DFT results

Calculations on the (11-20) surface of ScGaAlN3 (P3m1) (4.8 Å film) with HSE03 yield a calculated band gap of 2.2 eV.

With DFT-PBE, we obtain for alpha-quartz germanium oxide a calculated band gap of 3.5 eV. As measured, it has a band gap of 6.6 eV (hexagonal, quartz type).

Calculations on the (112̄0) surface of Na₃I₂Br (No. 187) (6.5 Å thick) with DFT-HSE06 yield a calculated band gap of 4.5 eV.

Calculations on the (100) surface of FeTeSe (Pmn21) (9.4 Å film) with MS2 (remark: doubtful) yield a calculated band gap of 0.3 eV.

Calculations on 2H-SnS2 (P-3m1) with DFT-HSE06 yield a calculated band gap of 2.1 eV. In the lab, it shows a band gap of 2.3 eV (hexagonal).

Calculations on the (11-20) surface of BaCuP (P63/mmc) (8.2 Å film) with DFT-PBE yield a calculated band gap of 0.3 eV.

Calculations on wurtzite silicon carbide with DFT-PBE yield a calculated band gap of 2.3 eV. As measured, it has a band gap of 3.3 eV (2H, 298 K, indirect, approximate).

With DFT (LDA), we obtain for ordered In₀.₅Ga₀.₅Se (No. 156) a calculated band gap of 0.3 eV.

Calculations on the (112̄0) surface of CdHg₂S₃ (No. 156) (8.5 Å thick) with AM05 yield a calculated band gap of 1.0 eV.

Calculations on the (112̄0) surface of MgAl₂N₂ (No. 166) (9.1 Å thick) with SCAN yield a calculated band gap of 1.0 eV.

With GW (G0W0 from PBE), we obtain for InAlO₃ (No. 155) a calculated band gap of 4.3 eV.

With HSE06@PBE, we obtain for a sheet of HgSO4 (Pmn21) (1 layer) a calculated band gap of 4.1 eV. When bulk HgSO4 (Pmn21) is measured, the band gap is 4.13 eV (298 K, UV-Vis-NIR transmittance).

Calculations on ZrSiN₂O (No. 9) with DFT-PBEsol yield a calculated band gap of 3.4 eV.

With DFT-PBE, we obtain for the (100) surface of PtNi₂ (No. 71) (6.7 Å thick) a calculated band gap of 0.0 eV.

With HSE06@PBE, we obtain for ordered InAl₀.₅Ga₀.₅O₃ (No. 8) a calculated band gap of 3.5 eV.

With DFT-HSE06, we obtain for the (110) surface of CuTlSe₂ (No. 122) (8.3 Å thick) a calculated band gap of 0.8 eV.